Simulation summary

cubic Na3SbSe4 in I-43m / LDA / V/N: 24.3 Å^3/atom; vs measured: volume = 26.38 Å³/atom (diffraction)
AlO3Sc in C2/m, -0.75% biaxial strain parallel to (001) / PBE (remark: doubtful) / electron effective mass: 1.41 m_e
As4GeOSeSi3 in P1 / PBEsol / electron effective mass: 0.55 m_e
Ga2N5Sc3 in C2/m, -0.75% biaxial strain parallel to (001) / WC / harmonic mean of the directional hole effective masses: 0.468 m_e
Cs2Pt3S2Se2 in Fmm2, uniaxially strained by -1.5% along [100] / HSE06@PBE / theoretical lowest direct bandgap: 2.515 eV
SZn in P6_3mc, +0.8% biaxial strain parallel to (11-20) / PBEsol / electron effective mass: 0.17 m_e; vs measured: unstrained SZn (phase not stated): electron mass = 0.27 m_e (300 K, zincblende and wurtzite not distinguished)
GeMgO3Zn in P3m1 / SevenNet-0 (machine-learned potential) / lowest zone-center optical phonon frequency (negative if imaginary): -110.5 1/cm
SSeTi in P6_3mc / PBE+D3(BJ) / density of electronic states g(E) within roughly 0.2 eV on either side of the Fermi level: 0.272 states/eV per atom
ScRuFe2O6 in R3 / PBE / V/N: 10.8 Å^3/atom
Ag3FeNi2O6 in C2/m / r2SCAN / max. atomic spin moment ms: 4.010 μ_B
NaCl-type OV, constrained to the VN lattice / r2SCAN / mean nearest-neighbour distance: 2.053 Å / average O-site bond length (6 nearest neighbors): 2.053 Å
B1 CSi / r2SCAN (remark: doubtful: it includes the strain energy of another functional's geometry) / ΔEf: 0.47 eV atom⁻¹; vs measured: CSi (cubic, beta, F-43m): formation enthalpy = -65.3 kJ/mol (298.15 K)